First-principles data

ordered PbHgSe$_{0.5}$Te$_{1.5}$ (space group #8) by WC (remark: doubtful: the gap is so narrow that the bands may be crossed or inverted) -> theoretical VBM–CBM gap 0.04 eV
Co1 Ta7 (space group #200), +1.5% (001) biaxial strain by r2SCAN-L -> theoretical VBM–CBM gap 0.00 eV
Ba1 Ir1 O4 Rb2 (space group #119), at the lattice parameters of K$_2$BaIrO$_4$ by HSE -> theoretical VBM–CBM gap 2.26 eV
In4PbGe3Te4 (space group Pm), +2.25% biaxial strain in the (001) plane by HSE03 -> theoretical VBM–CBM gap 0.00 eV
Cu3N (space group Pm-3m) by LC-ωPBE -> theoretical VBM–CBM gap 4.90 eV [experiment: band gap = 1.75 eV]
ordered PbSe$_{0.4}$S$_{0.4}$Te$_{0.2}$ (space group #71) by GAM -> theoretical VBM–CBM gap 0.67 eV
ordered Zn$_{0.875}$Hg$_{0.125}$Se$_{0.875}$Te$_{0.125}$ (space group #156), +1% strain applied along the [0001] axis by r²SCAN -> theoretical VBM–CBM gap 0.55 eV
C11H7AuIN (space group P-1), at 4 GPa by HSE03 -> theoretical VBM–CBM gap 2.75 eV
Ga2 Hg3 O6 (space group #167) by HSE -> theoretical VBM–CBM gap 3.29 eV
copper selenophosphate (Cu$_3$PSe$_4$) (space group #31), +3% strain applied along the [100] axis by evGW0@r2SCAN (remark: doubtful: the result may owe much to the strain of another method's geometry) -> theoretical VBM–CBM gap 0.60 eV [experiment: unstrained Cu3PSe4 (Pmn21): band gap = 1.35 eV (optical band gap)]
Mn1 Pd1 S2 (space group #166) by WC -> theoretical VBM–CBM gap 0.00 eV
Sb1 V1 Zr1 (space group #139) by HSE -> theoretical VBM–CBM gap 0.00 eV